formula & symmetry & case & theory & remark & result & measured \\
\hline
WSSe & R3m & sheet, 1 layer & revPBE & doubtful & electron affinity 3.08 eV & - \\
CuGaOS (11-20) surface & P3m1, trigonal & 6.9 Å thick layer & GGA-PBEsol & - & surface energy γ 0.03 J m-2 & - \\
C3N2Nb4 & C2/m, monoclinic & - & GGA-PBE & - & volume per atom 12.7 Å3/atom & - \\
GaNbO4 & I-4m2, tetragonal & - & GGA-PBEsol & - & volume per atom 12.2 Å3/atom & GaNbO4 (C2): volume = 12.59 Å³/atom (diffraction) \\
orthorhombic GeN2Zn (010) surface & Pna21, orthorhombic & 9.7 Å thick layer & GGA-PBEsol & - & electron affinity 4.54 eV & - \\
Ag2AuTi (110) surface & P4/mmm, tetragonal & 4.8 Å thick layer & GGA-PBEsol & - & density of states within about 0.2 eV of the Fermi energy 0.753 states/eV per atom; near-E_F spin polarization 20.23 %; maximum atom-resolved spin moment 1.005 μ_B & - \\
ordered GeSe0.5Te0.5 & Pmc21, orthorhombic & sheet, 3-layer stack & LDA & doubtful: the cells may differ in a second way, such as a distortion that only some of them made, so their differences needn't come from the stated change & E_vac − E_VBM 4.29 eV & - \\
Nb4PBr & P4mm & - & GGA-PBE & - & volume per atom 20.3 Å3/atom & - \\
N4Ta3W (100) surface & Imm2, orthorhombic & 7.3 Å thick layer & r²SCAN & - & E_vac − E_F 4.69 eV & - \\
InBAsP & I212121 & - & GGA-PBE & - & theoretical density 4.954 g/cm³; mean nearest-neighbour (NN) spacing 2.217 Å; a 5.204 Å; lattice parameter b 5.226 Å; lattice parameter c 11.42 Å; mean separation ⟨d⟩ between arsenic and its 2 closest neighbors 2.224 Å & - \\
Ga3AlAsSb3 & P3m1 & Se substituting for Sb (next to 3 Al and 1 Ga), 16.7% Se & GGA-PBE & - & density of states within about 0.4 eV of the Fermi energy 0.144 states/eV per atom & - \\
ordered MoS1.5Se0.5 & P21/m, monoclinic & sheet, 2-layer stack & rev-vdW-DF2 & - & E_vac − E_VBM 5.26 eV & - \\
WMoSe4 & P-6m2 & neutral Mo vacancy, 24-atom cell & LDA & - & calculated widest gap in the density of states around E_F 0.292 eV; calculated E_LUMO − E_HOMO 0.000 eV & Mo0.5W0.5Se2 (monolayer, P63/mmc): optical gap = 1.57 eV (monolayer, 300 K, photoluminescence) \\
Ge2HfSi4Ta2 (001) surface & C222, orthorhombic & 6.7 Å thick layer & GGA-PBEsol & - & surface energy γ 2.65 J m-2 & - \\
HfSe6TiZr & R3, rhombohedral & sheet, layer number N = 1 & PBE+D3(BJ) & - & E_vac − E_VBM 5.26 eV & - \\
HfGeO4 & I41/a & neutral Ge-on-Hf antisite, 24-atom cell, from the pure elements & SevenNet-l3i5 (machine-learned potential) & - & formation energy 8.11 eV & - \\